First-principles data

monoclinic GeHfN2O (space group Cc) (under biaxial strain of -0.5% in the (001) plane) was studied in DFT-r2SCAN, where its strain energy per atom equals 0.587 meV/atom and its average in-plane normal stress (+ tensile, − compressive) equals -0.875 GPa. tetragonal Al4Co2Cu (space group I4/mmm) was studied in EAM (force field), where its GH equals 32.03 GPa, its E_Hill equals 86.08 GPa, its C11 equals 121.0 GPa, its C12 equals 71.63 GPa, its C13 equals 83.19 GPa and its C33 equals 108.8 GPa. Within r²SCAN+rVV10, cubic RhRu7 (space group Fm-3m) is found to have a mean atomic volume of 13 Å^3/atom. Within DFT-PBEsol, orthorhombic AuCs2Sb (space group Cmcm) is found to have a polycrystalline shear wave velocity of 0.914 km s⁻¹ and an elastic-constant Debye temperature TD of 89.03 K. monoclinic C3Nb5S6Ta (space group Cm) was studied in rVV10, where its K0 equals 74 GPa. kawazulite (Bi2SeTe2) was studied in r²SCAN+rVV10, where its formation energy equals -0.3 eV per atom. When Bi2SeTe2 (R-3m) is measured, the formation enthalpy is -102 kJ/mol, or -0.211 eV per atom (at 298 K, by electromotive force measurements). Within PET-MAD-S 1.6+D3(BJ) (machine-learned potential), monoclinic AsCl2PTe2 (space group Cm) is found to have a formation energy of -0.3 eV per atom. Within rev-vdW-DF2, monoclinic CrI6Mn2 (space group C2/m) (under biaxial strain of -0.5% in the (001) plane) is found to have a mean atomic volume of 32 Å^3/atom. tetragonal Co2FeNPt (space group P4/mmm) (at p = 12 GPa) was studied in DFT-HSE06, where its magnetic moment equals 1.4 μB per atom. Within PBEsol+DMFT, LiNbO3-type zinc metatitanate (ε_[0001] = +1.2%, uniaxial) is found to have a largest long-lived d-shell local moment in the paramagnetic state of 0.044 μB and an instantaneous d-shell moment (maximum over sites) of 1.170 μB. triclinic C9H5F3MoO3 (space group P1) (at p = 8 GPa) was studied in DFT (LDA) (remark: doubtful), where its reciprocal of the direction-averaged inverse hole effective mass equals 4.579 m₀. alpha-silver gallium oxide was studied in DFT-HSE06, where its mean atomic volume equals 12 Å^3/atom. Experiment gives AgGaO2 (Pna21) a volume of 13.59 Å³/atom (293 K, diffraction). Within OFR2, moncheite (platinum ditelluride) (under biaxial strain of +1% in the (0001) plane) is found to have a mean atomic volume of 25 Å^3/atom. In the lab, unstrained PtTe2 (P-3m1) shows a volume of 24.43 Å³/atom (diffraction). hexagonal CuEu (space group P6_3/mmc) was studied in DFT-PBEsol, where its magnetic moment equals 3.6 μB per atom. Within DFT-HSE06, rhombohedral BiNbO6Sn2 (space group R3) (ε_[11-20] = +4.5%, uniaxial) is found to have a calculated electronic band gap of 2.6 eV. monoclinic ZrS3 (zirconium trisulfide) (space group P2_1/m) (+6.75% [001]/[010] shear strain) was studied in r²SCAN+D3(BJ), where its strain energy per atom equals 5.853 meV/atom and its σ_shear equals 1.256 GPa. Within B1WC, tetragonal AgAlSiTe4 (space group I-4) (+2.4% axial strain along [001] at fixed cross-section) is found to have a calculated smallest direct gap of 2.425 eV, a strain energy per atom of 2.654 meV/atom and a stress along the uniaxial loading direction (positive for tension) of 1.240 GPa. Y2Co3RhB4C2 (space group C222) was studied in DFT-PBEsol, where its formation energy equals -0.5 eV per atom. Within DFT-PBEsol, tetragonal CoMn3Ni4 (space group P4/mmm) is found to have a density of states within about 0.2 eV of the Fermi energy of 1.364 states/eV per atom, a degree of spin polarisation around EF of 10.79 % and a maximum local spin moment of 1.742 μB. TeO2F2 (space group P4/mmm) was studied in HSE06+BSE, where its Eb^exc of the direct-exciton ground state equals 1.423 eV, its lowest optically allowed excitonic transition energy equals 2.338 eV and its onset energy of strong light absorption (abs. coeff. 10/μm) equals 2.247 eV. Within DFT-HSE06, tetragonal Ge2N4Si (space group I-42d) (ε_[001] = -2%, uniaxial) is found to have a length of lattice vector a of 6.755 Å, a c-axis lattice parameter of 6.459 Å, a calculated density of 5.170 g/cm³, an average nearest-neighbor distance of 1.762 Å, a minimum first-shell distance around Ge of 1.837 Å and a longest Ge–neighbour distance in the first coordination sphere of 1.841 Å. Within DFT-PBEsol, orthorhombic Al5Ni2Sc (space group Immm) is found to have a mean atomic volume of 15 Å^3/atom. Y2Re2CSi2 (space group C2/m) was studied in DFT-r2SCAN, where its formation energy equals -0.7 eV per atom. Within DFT-PBEsol, moganite (silica) (ε_biax = +1.6% in the (010) plane, all other strains zero) is found to have a conduction-band effective mass of 0.51 m₀. When SiO2 (amorphous) is measured, the electron mass is 0.5 m_e (film, tunnelling effective mass, thermally grown thin oxide, Fowler-Nordheim tunnelling).